First-principles data

Compound & Space group & Method & Result & expt. \\
\hline
GeSb4Se4 & P-3m1 & HSE06 & calculated least direct gap 0.42 eV; density 5.46 g/cm³; energy above competing phases 57 meV/atom & - \\
O9 Sr1 Zr4 & No. 85 & HSE06 & calculated least direct gap 5.33 eV; calculated band gap with spin-orbit coupling 5.18 eV; density 5.69 g/cm³; energy above competing phases 105 meV/atom & - \\
orthorhombic MgGeN$_2$ & - & HSE06 & calculated least direct gap 4.18 eV & MgGeN2 (Pna21): band gap = 4.28 eV (film, optical transmittance) \\
hexagonal perovskite Ba$_5$Nb$_4$O$_{15}$ & - & HSE06 & calculated least direct gap 4.17 eV & smallest direct gap = 3.9 eV (powder, diffuse reflectance) \\
Cu1 O4 Se1 & No. 62 & r2SCAN & calculated least direct gap 1.27 eV & - \\
ZnAlPSe & Pca21 & HSE06 & calculated least direct gap 3.28 eV & - \\
Ca1 Ge1 Mg3 N4 & No. 88 & HSE06 & calculated least direct gap 3.52 eV; calculated band gap with spin-orbit coupling 3.42 eV; density 3.52 g/cm³; energy above competing phases -23 meV/atom & - \\
chalcopyrite CuInS2 & I-42d & HSE06 & calculated least direct gap 1.20 eV & band gap = 1.53 eV (bulk) \\
O8 Si1 Sn3 & No. 154 & HSE06 & calculated least direct gap 3.90 eV & - \\
beta-ZrNI & - & HSE06 & calculated least direct gap 2.72 eV & - \\
O6 Sn1 V2 & No. 136 & HSE06 & calculated least direct gap 2.62 eV & - \\
wolframite-type ScTaO$_4$ & - & HSE06 & calculated least direct gap 5.81 eV; calculated band gap with spin-orbit coupling 5.80 eV & - \\
RbPO2F2 & Pnma & HSE06 & calculated least direct gap 7.35 eV; calculated band gap with spin-orbit coupling 7.31 eV & - \\
Ge2 Li4 N6 Sr3 & No. 12 & r2SCANh & calculated least direct gap 3.61 eV; calculated band gap with spin-orbit coupling 3.42 eV; density 4.49 g/cm³; energy above competing phases -10 meV/atom & - \\
chalcopyrite CuAlTe$_2$ & - & HSE06 & calculated least direct gap 2.27 eV; calculated band gap with spin-orbit coupling 2.04 eV & band gap = 2.06 eV (chalcopyrite, 300 K), band gap = 2.06 eV (approximate) \\
Cd1 Hg2 Mg1 Te4 & No. 82 & HSE06 & calculated least direct gap 1.15 eV; calculated band gap with spin-orbit coupling 0.86 eV; density 6.23 g/cm³; energy above competing phases 9 meV/atom & - \\
BaNb2O6 & C2221 & HSE06 & calculated least direct gap 4.64 eV; calculated band gap with spin-orbit coupling 4.58 eV; density 5.60 g/cm³; energy above competing phases 9 meV/atom & band gap = 3.77 eV (powder, diffuse reflectance), band gap = 3.84 eV (powder, diffuse reflectance); BaNb2O6 (phase not stated): density = 5.44 g/cm³ \\
Cu2 Ge1 S3 Te1 Zn1 & No. 8 & HSE06 & calculated least direct gap 1.22 eV; density 4.87 g/cm³; energy above competing phases 45 meV/atom & - \\
Cl6 Hf1 Hg3 Te2 & No. 14 & HSE06 & calculated least direct gap 3.98 eV & - \\
cubic Lu$_2$Ge$_2$O$_7$ & - & HSE06 & calculated least direct gap 5.49 eV & - \\
Bi2 Sn1 Te4 & No. 166 & HSE06 & calculated least direct gap 0.65 eV & - \\
As1 Bi3 Te6 & No. 160 & HSE06+D3 & calculated least direct gap 0.45 eV; density 7.95 g/cm³; energy above competing phases 19 meV/atom & - \\
tetragonal NbO(PO$_4$) & - & HSE06 & calculated least direct gap 5.20 eV & - \\
orthorhombic BiTaO$_4$ & - & r2SCAN+rVV10 & calculated least direct gap 3.55 eV & BiTaO4 (P-1): band gap = 3.06 eV (powder, UV-vis diffuse reflectance) \\
SrMn4O8 & C2/m & HSE06 & calculated least direct gap 2.86 eV; calculated band gap with spin-orbit coupling 2.59 eV & - \\
CdZnSb2 & P212121 & HSE06 & calculated least direct gap 0.75 eV & - \\
Cs3MgH5 & I4/mcm & HSE06 & calculated least direct gap 3.47 eV & - \\
Bi1 Ru1 Te1 & No. 14 & HSE06 & calculated least direct gap 1.04 eV & - \\
O12 Sc6 W1 & No. 148 & HSE06 & calculated least direct gap 4.83 eV & - \\
Ca4 Nb2 O9 & No. 165 & HSE06 & calculated least direct gap 5.60 eV & - \\
Ca1 Cd1 S1 Se1 & No. 156 & HSE06 & calculated least direct gap 1.70 eV; calculated band gap with spin-orbit coupling 1.66 eV & - \\
CuAuS & Cmcm & HSE06 & calculated least direct gap 1.75 eV & - \\